Formula & Space group & Case & Functional & Remark & Result & measured \\
\hline
BiGaITl & P6₃mc, no. 186 & - & PET-OMAD-S (machine-learned potential) & without LO-TO splitting & top optical phonon 173 cm-1 & - \\
S₂SeSn₂Te & - & sheet & HSE06 & doubtful: the step to a band edge, which was taken from another method's bands, may not hold here & electron affinity 5.14 eV & - \\
AgCo₂Ta & Fm3̄m, no. 225 & - & PBE & - & density 12.26 g/cm³; mean distance to the nearest neighbour 2.615 Å; lattice constant a 6.039 Å; mean distance from the Co site to its 8 nearest neighbours 2.615 Å & - \\
Pb2AlTaO6 & P4/mmm & - & r2SCAN & - & bulk modulus 199 GPa & - \\
tetrataenite (FeNi) & - & - & PW91 & - & density of states within about 0.2 eV of the Fermi level 0.640 states/eV per atom; mean Fermi velocity 4.646 10⁵ m/s; spin polarisation near the Fermi level -41.39 %; largest spin moment on one atom 2.612 μB & FeNi (alloy, Fm-3m): ordered moment = 2.6 μB (for Fe, neutron diffuse scattering) \\
NaZnF3 & Pnma & +3% biaxial strain in the (001) plane, other dimensions held & PBEsol & - & energy relative to the unstrained cell 9.969 meV/atom; mean in-plane stress, positive in tension 4.682 GPa & - \\
AsNi₂P & Amm2, no. 38 & - & PET-OMat-S (machine-learned potential) & - & lowest optical phonon at the zone centre (negative if imaginary) -44.34 cm⁻¹ & - \\
AlBN₂ & C2/m, no. 12 & - & HSE06 & - & theoretical band gap 3.83 eV & - \\
CdMg₂Se₆Zn₃ & P3m1, no. 156 & under biaxial strain of -1% in the (112̄0) plane & PBEsol & - & theoretical smallest direct gap 1.063 eV & - \\
N₂NbTa & Pmm2, no. 25 & - & PBEsol & - & volume 10.6 Å³/atom & - \\
Co₃Ge₃PtSi & Pm, no. 6 & - & r2SCAN & doubtful & density of states within about 0.2 eV of the Fermi level 0.397 states/eV per atom & - \\
Tl5Cl4I & P4/mmm & - & PBE & - & theoretical band gap 2.16 eV & - \\
Ge₄Si & Imma, no. 74 & under biaxial strain of +3% in the (001) plane & PBEsol & - & lattice constant a 4.098 Å; lattice constant b 4.100 Å; lattice constant c 27.32 Å; density 4.611 g/cm³; mean distance to the nearest neighbour 2.456 Å; shortest distance from Si to its first shell of neighbours 2.411 Å & - \\
AlCl₂Pd₃Zr₂ & I4̄m2, no. 119 & under 0.5 GPa pressure & r2SCAN+D3(BJ)-ATM & - & density of states within about 0.2 eV of the Fermi level 0.466 states/eV per atom & - \\
1T-HfS2 & P-3m1 & - & rSCAN & - & theoretical band gap 1.15 eV & band gap = 1.7 eV \\
Cd₂Mg₅O₇ & C2/m, no. 12 & - & optB86b-vdW & - & hole mass (harmonic mean over directions) 1.496 m_e & - \\
NbO₈Ta₂V & Cmm2, no. 35 & under biaxial strain of +2% in the (001) plane & PBEsol & doubtful & energy relative to the unstrained cell 9.739 meV/atom & - \\
Co₆Ge₆Tm & P6/mmm, no. 191 & - & PBE & - & volume 13.5 Å³/atom & - \\
δ′-niobium nitride & P6₃/mmc, no. 194 & - & PBE & - & energy of formation -1.02 eV/atom & NbN (phase not stated): formation enthalpy = -56.2 kcal/mol (298 K) \\
rock-salt tin monosulfide & - & - & PBEsol & - & volume 23.6 Å³/atom & volume = 24.39 Å³/atom (diffraction) \\
ZrMoSe4 & P-6m2 & at 6 GPa & LDA & - & density of states at the Fermi level 0.287 states/eV per atom & - \\
tetragonal rutile tin dioxide & - & - & PBEsol & - & mean electron mass 0.19 m_e & electron mass = 0.3 m_e (density-of-states) \\
AgLiTa2O6 & Cmmm & at 6 GPa & PBE & - & longest distance from Ta to its first shell of neighbours 1.992 Å; change in volume -3.514 % & - \\
MoNTi & P2₁/c, no. 14 & - & PBE & - & energy of formation -0.96 eV/atom & - \\